When MoNb2N3 (P-62m) is calculated with PET-OMAD-S (machine-learned potential), the atomic volume is 10.2 Å³ per atom.
When Cd5Pb3Te8 (Cm) is calculated with PBE+D3(BJ), the direction-averaged hole mass m_h (harmonic mean) is 0.799 m_0.
When laffittite (HgAgAsS3) is calculated with LDA, the atomic volume is 20.6 Å³ per atom. In the lab, HgAgAsS3 (Cc) shows a volume of 21.86 Å³/atom (diffraction).
We ran PET-OMat-S (machine-learned potential) on a sheet of SnMoSe4 (+2.4% uniaxial strain in its plane, at right angles to a shortest lattice vector, other dimensions held) and found that its energy difference ΔE with respect to the unstrained lattice is 3.842 meV/atom and its uniaxial stress as force per unit width (positive for tension) is 1.294 N/m.
We ran LDA on orthorhombic Ti2NbZrO8 (C222, #21) (+2.4% biaxial strain in the (010) plane) and found that its magnetic moment per atom is 0.00 μB per atom.
When tetragonal Ni2CoMo2 (I4mm, #107) is calculated with MACE-MPA-0 (machine-learned potential), the stiffness matrix element C44 is 104.3 GPa, the ν (Hill average) is 0.366, the longitudinal sound speed in the polycrystalline material is 5.479 km/s, the polycrystalline transverse sound velocity is 2.519 km/s and the Debye characteristic temperature from elastic data is 361.7 K.
When tetragonal BST 50/50 (P4mm, #99) (+1.5% biaxial strain in the (001) plane) is calculated with GGA-PBEsol, the energy difference ΔE with respect to the unstrained lattice is 5.373 meV/atom and the average of the two in-plane principal stresses (tension taken as positive) is 4.741 GPa.
We ran GGA-PBE on zinc blende ZnTe and found that its atomic volume is 29.5 Å³ per atom. In the lab, it shows a volume of 28.08 Å³/atom (diffraction).
When monoclinic Ti3HfO8 (P2, #3) (+2% uniaxial strain along [001]) is calculated with MACE-MPA-0 (machine-learned potential), the atomic volume is 11.1 Å³ per atom.
We ran GGA-PBE on trigonal NbTi2 (P-3m1, #164) and found that its atomic volume is 17.8 Å³ per atom.
When orthorhombic AlAgTa2 (Pmmm, #47) is calculated with PET-OMat-S (machine-learned potential) (remark: without LO-TO splitting), the highest Γ-point phonon frequency is 296 cm-1.
When tetragonal ZnSn2CdO4 (P4mm, #99) is calculated with optB88-vdW (remark: doubtful: it includes the strain energy of another functional's geometry), the heat of formation is -1.21 eV per atom.